At the DFT (r2SCAN) level, Cu2CdSnSe2S2 (space group Fmm2) shows an ω_max(Γ) of the simulation cell of 314.3 1/cm and an alloy formation enthalpy from the I-42m parent compounds Cu2CdSnSe4 and Cu2CdSnS4 of 5.409 meV atom⁻¹.

At the DFT (PBEsol) level, SrPtP (space group P-6m2, #187) shows an average DOS within approximately ±0.2 eV of the Fermi level of 0.421 states/eV per atom and a mean carrier speed at the Fermi energy of 6.630 10⁵ m/s.

According to MACE-MPA-0 (machine-learned potential), Rb3K3OTe2 (space group Fmm2, #42) has an ω_max(Γ) of the simulation cell of 304.3 1/cm and an alloy formation enthalpy from the Fm-3m parent compounds Rb6OTe2 and K6OTe2 of 7.405 meV atom⁻¹.

At the DFT (r2SCAN) level, HfMoGe2 (space group Imm2) shows a unit cell dimension a of 3.392 Å, a cell length b of 3.439 Å, a unit-cell parameter c of 12.45 Å, a ρ of 9.597 g/cm³ and an avg. NN distance r_NN of 2.578 Å.

At the DFT (r2SCAN) level, CaTlSbBr2Cl4 (space group C2) (+3% uniaxial strain along [001]) (remark: without LO-TO splitting) shows a highest optical phonon frequency at Γ of 240 1/cm.

At the PET-OMat-S (machine-learned potential) level, LaYO3 (space group P3m1, #156) (-2.25% (0001) biaxial strain) shows an average κ_L at 300 K of 4.156 W/(m·K), a κ_L perpendicular to c at 300 K of 4.158 W/(m·K), a c-axis lattice thermal conductivity at 300 K of 4.153 W/(m·K) and a κ_l,avg (300 K, no isotope scattering) of 4.157 W/(m·K).

According to rigid-ion Morse (force field), geikielite (MgTiO3) (-3.6% strain along the [1-100] axis, no transverse cell relaxation) has an energy difference ΔE with respect to the unstrained lattice of 14.90 meV atom⁻¹ and a uniaxial stress (tension positive) of -13.00 GPa.

At the DFT (PBEsol) level, MgBeZn4Se2Te4 (space group Cm) shows an ε_s of 10.

At the HISS level, SrMgAu2Zn2 (space group P-3m1, #164) shows a softest optical mode frequency at q = 0 (negative if unstable) of 53.17 1/cm.

At the PBEsol0 level, Cs2RbAgF4 (space group Immm) (remark: doubtful: it includes the strain energy of another functional's geometry) shows an alloy formation enthalpy from the Immm parent compounds Cs3AgF4 and Rb3AgF4 of 17.48 meV atom⁻¹.

At the DFT (r2SCAN) level, Zn2AgGa (space group P4/mmm, #123) shows a formation enthalpy of 0.1 eV atom⁻¹.

At the PET-MAD-S 1.6 (machine-learned potential) level, AgCuCdSnSeS3 (space group P1) (+1.5% biaxial strain in the (010) plane) shows a mean atomic volume of 24 Å^3/atom.

At the SevenNet-0 (machine-learned potential) level, scheelite-type LuVO4 (space group I41/a) (+2.4% biaxial strain in the (110) plane, other dimensions held) shows an energy difference ΔE with respect to the unstrained lattice of 12.75 meV atom⁻¹ and a mean biaxial stress (tension positive) of 6.950 GPa.

According to DFT (r2SCAN), SrZnCu2As2 (space group P-3m1, #164) (remark: without LO-TO splitting) has a highest optical phonon frequency at Γ of 185 1/cm.

According to DFT (r2SCAN), AlB2-type CaSi2 has a mean atomic volume of 20 Å^3/atom. In the lab, CaSi2 (P-3m1) shows a volume of 22.25 Å³/atom (diffraction).

According to hybrid DFT (HSE06), GdIr2Ga2 (space group I4/mmm, #139) has a mean atomic volume of 18 Å^3/atom.

According to HISS, VSi2 (space group Fddd, #70) (in the TiSi2 lattice) has a calculated band-gap energy of 0.0 eV. As measured, unstrained VSi2 (P6222) has a band gap of 0 eV (a metal, no gap).

At the HSE12 level, HfRh2Co (space group P4/mmm) shows a net magnetization of 0.7 μB/atom.

According to PBEsol0+SOC, ordered GaAs0.5P0.5 (space group Cmmm, #65) has an ω_max(Γ) of the simulation cell of 400.7 1/cm and an alloy formation enthalpy from the P42/mnm parent compounds GaAs and GaP of 3.821 meV atom⁻¹.

At the PET-MAD-S 1.6 (machine-learned potential) level, TiRu4 (space group I4/m, #87) (remark: without LO-TO splitting) shows a highest optical phonon frequency at Γ of 234 1/cm.

According to PET-OMAD-S (machine-learned potential), VCuGa2 (space group P4/mmm, #123) has a mean atomic volume of 13 Å^3/atom.

According to SevenNet-l3i5 (machine-learned potential), Cs2NaInI4 (space group P2/m, #10) has a formation enthalpy of -1.3 eV atom⁻¹.

According to hybrid DFT (HSE06), Zr2AuGa (space group Pmmm) has a compression modulus of 128 GPa.

At the DFT (r2SCAN) level, ordered CeMnSi0.25Ge0.75 (space group I4mm, #107) (at 10 GPa) (remark: without LO-TO splitting) shows a highest optical phonon frequency at Γ of 386 1/cm.